Calculated properties

formula & symmetry & experiment & functional & remark & result \\
\hline
orthorhombic Ga$_{5}$InN$_{3}$As$_{3}$ & Pmm2, no. 25 & - & PBEsol & - & density of states within about 0.4 eV of the Fermi level 0.057 states/eV per atom; shear modulus (Hill average) 53.90 GPa; Young's modulus (Hill average) 136.7 GPa; Poisson's ratio (Hill average) 0.268; Vickers hardness (empirical estimate) 8.139 GPa; longitudinal speed of sound in a polycrystal 5.361 km/s \\
tetragonal Ga$_{2}$CdPtBa & I-4m2, no. 119 & - & vdW-DF2 & doubtful: it relaxed to a cell whose proportions differ from the given one's by over 8% & volume 26.6 Å³/atom \\
bcc Au & - & Au (Fm-3m): volume = 16.88 Å³/atom (293 K, diffraction) & SCAN & - & volume 17.4 Å³/atom \\
orthorhombic GaAl$_{4}$NP$_{4}$ & Imm2, no. 44 & - & r2SCAN & - & hole mass (harmonic mean over directions) 0.447 m_e \\